Calculated properties

Formula & Symmetry & Case & Functional & Result & observed \\
\hline
InGaSeTe & P-6m2 & - & PBE+D3(BJ) & frequency of the lowest Γ-point optical mode (negative values denote imaginary frequencies) 17.65 cm⁻¹ & - \\
LiSbCrO4 & P4322 & - & PBE+U & highest spin moment of any atom 3.710 μB & - \\
Cs2InScBr6 & Fm-3m & - & PBE & volume 38 Å³/atom & - \\
SbNbO4 & Pnna & - & SevenNet-l3i5 (machine-learned potential) & volume 14 Å³/atom & SbNbO4 (Pna21): volume 13.47 Å³/atom (diffraction) \\
Sc2Sn2O7 & Fd-3m & - & HSEsol & calculated smallest valence-to-conduction band gap at the same k-point 4.433 eV & - \\
TiTaAl4 & Imma & +0.8% biaxial strain in the (100) plane & PBEsol & length of lattice vector a 3.907 Å; length of lattice vector b 3.965 Å; c 24.55 Å; density 5.881 g/cm3; avg. NN distance r_NN 2.716 Å; shortest Ta–neighbor distance in the first coordination shell 2.738 Å & - \\
Al2Ga2PAs3 & Pm & - & PBEsol & volume 22 Å³/atom & - \\
YLuAl2O6 & P-3m1 & - & PET-OMat-S+D3(BJ) (machine-learned potential) & volume 11 Å³/atom & - \\